When Pd(IO3)2 [Pbca] is calculated with vdW-DF-cx, the formation energy is -0.34 eV/atom.
We ran revTPSS on reedmergnerite (NaSi3BO8) and found that its lattice constant a is 6.865 Å, its lattice constant b is 7.252 Å, its lattice constant c is 7.504 Å, its cell angle α is 114.88 degrees, its cell angle β is 100.87 degrees and its cell angle γ is 106.97 degrees. As measured, NaSi3BO8 (P-1) has a = 7.839, b = 12.373, c = 6.807 Å (triclinic feldspar, B ordered in T1o, single crystal, 300 K, C-1 setting, single-crystal X-ray diffraction, on the paper's own axes).
When perovskite KZnF3 is calculated with rVV10, the formation energy is -2.71 eV/atom.
We ran revPBE on K2NiF4-type Sr2TiO4 and found that its electronic permittivity is 4.94. In the lab, Sr2TiO4 (I4/mmm) shows an electronic permittivity of 4.5 (powder, infrared reflectivity fit).
When BiPS4 [No. 73] is calculated with r²SCAN-L, the lattice constant a is 11.198 Å, the lattice constant b is 10.679 Å and the lattice constant c is 19.791 Å. When it is measured, a = 10.601, b = 11.112, c = 19.661 Å (diffraction, on the paper's own axes).
When Na2MoO4 [No. 227] is calculated with rVV10, the formation energy is -2.24 eV/atom. In the lab, Na2MoO4 (Fd-3m) shows a formation enthalpy of -364 kcal/mol (298 K).
We ran B3LYP on EuCdGeS4 [No. 40] and found that its formation energy is -1.12 eV/atom.
When eulytite (Bi4Si3O12) is calculated with r²SCAN+rVV10, the lattice constant a is 10.243 Å. In the lab, Bi4Si3O12 (I-43d) shows a = 10.3 Å (eulytite, neutron diffraction).
We ran DFT (r2SCAN) on ZrCl4 [No. 13] and found that its volume is 29.5 Å³/atom. As measured, it has a volume of 27.82 Å³/atom (diffraction).
We ran r²SCAN+rVV10 on cubic Laves phase GdIr2 and found that its lattice constant a is 7.538 Å. In experiments on it, a = 7.55 Å (C15 Cu2Mg type).
When MnSiO3 [P21/c] is calculated with LAK, the calculated band gap is 2.82 eV.
When brownmillerite Ca2Fe2O5 is calculated with r²SCANh, the calculated band gap is 2.66 eV.